DFT results

compound	symmetry	system	functional	remark	result	measured
MnZnSi	I4/mmm	-	HSE12s	doubtful	net moment 1.45 μB/atom	-
ZrTi3C4	Cmmm	-	BLYP	-	density of states within about 0.2 eV of the Fermi level 0.154 states/eV per atom	-
HgScAu₂Si₂	#187	under biaxial strain of +4.5% in the (0001) plane	PET-OMAD-S (machine-learned potential)	-	lowest optical phonon at the zone centre (negative if imaginary) 52.57 cm⁻¹	-
Ba2MgPd	R3m	-	M06-SX	-	computed band gap 0.00 eV	-
B₅N₄Sb	#44	-	PET-OMat-S (machine-learned potential)	-	lowest optical phonon at the zone centre (negative if imaginary) -548.9 cm⁻¹	-
gamma-TiCu	#129	-	HISS	-	volume 14.1 Å³/atom	volume 14.22 Å³/atom (diffraction)
Be₂HgZnSe₄	#8	shear strain of +1.8% between the [100] and [010] directions	MACE-MPA-0 (machine-learned potential)	-	energy relative to the unstrained cell 0.509 meV/atom; shear stress 0.411 GPa	-
GeSnSTe	#12	-	r2SCAN	-	lowest optical phonon at the zone centre (negative if imaginary) -105.7 cm⁻¹	-
RbKTl2Br4	P2/m	-	r2SCAN+SOC	doubtful	hole mass (harmonic mean over directions) 1.188 m_e	-
Na₂YBiTe₃Se	#6	under biaxial strain of +2% in the (010) plane	TASK	-	computed smallest direct gap 2.671 eV	-
antiperovskite La3InO	Pm-3m	+2.25% uniaxial strain along [110]	LDA	-	computed band gap 0.00 eV	unstrained La3InO (perovskite, Pm-3m): band gap 0 eV (a metal, no gap)
ZnGa₂GeN₄	#6	-	RPA@r2SCAN	-	energy of formation -0.43 eV/atom	-
V₂AlC	#160	-	PET-OMAD-S (machine-learned potential)	without LO-TO splitting	top optical phonon 724 cm-1	-
BaAu₂SiTe₄	#23	-	SCAN	-	volume 33.2 Å³/atom	-
Zn₂Cd₄SeTe₅	#156	-	PBEsol	-	hole mass (harmonic mean over directions) 0.157 m_e; shear modulus (Hill average) 16.61 GPa; Young's modulus (Hill average) 44.38 GPa; elastic constant C11 70.22 GPa; elastic constant C12 32.82 GPa	-
Al2O3	R3m	+2.4% biaxial strain in the (10-10) plane	rMS-RPBEl	-	volume 9.6 Å³/atom	unstrained Al2O3 (R-3c): volume 8.50 Å³/atom (diffraction)
NbRh₅	#65	biaxially strained by +2.4% in the (001) plane, cell otherwise fixed	PBEsol	-	lowest optical phonon at the zone centre (negative if imaginary) 128.0 cm⁻¹	-
Ta₄Mo	#166	-	HSE06	without LO-TO splitting	top optical phonon 221 cm-1	-
TlSbF₄	#5	under biaxial strain of -1% in the (001) plane	MACE-MPA-0 (machine-learned potential)	-	volume 23.0 Å³/atom	unstrained TlSbF4 (P21/c): volume 18.04 Å³/atom (diffraction)
LiInS2	R-3m	-	v2-sregTM	doubtful	hole mass (harmonic mean over directions) 0.737 m_e	-
L12 Fe₃Ga	-	biaxially strained by +2% in the (001) plane, cell otherwise fixed	r2SCAN+SOC	-	density of states within about 0.2 eV of the Fermi level 0.485 states/eV per atom; largest spin moment on one atom 2.613 μB; largest orbital moment on one atom, in size 0.052 μB	unstrained Fe3Ga (Fm-3m): ordered moment 1.7 μB (for Fe)
RbLiHfF₆	#149	-	HSE06	-	energy of formation -3.62 eV/atom	-
V2MoCr	Fm-3m	+1.5% uniaxial strain along [110], other dimensions held	PBEsol	-	density of states within about 0.2 eV of the Fermi level 0.825 states/eV per atom; mean Fermi velocity 5.204 10⁵ m/s	-
Ba₂WO₅	#62	uniaxial strain ∥ [100]: +1.2%	r2SCAN	-	volume 15.4 Å³/atom	-